Simulation summary

Q: What does RPBE give for Ce7Ni3 (P63mc)?
A: The cell volume per atom is 25 A^3/atom.

Q: What does revPBE+D3 give for monoclinic lithium zirconium oxide (C2/c, no. 15)?
A: The cell length a is 5.252 angstrom, the b is 9.015 angstrom, the lattice constant c is 5.321 angstrom and the β is 110.69 °.
Measurements on it find a = 5.427, b = 9.031, c = 5.423 Å (powder X-ray diffraction, on the paper's own axes).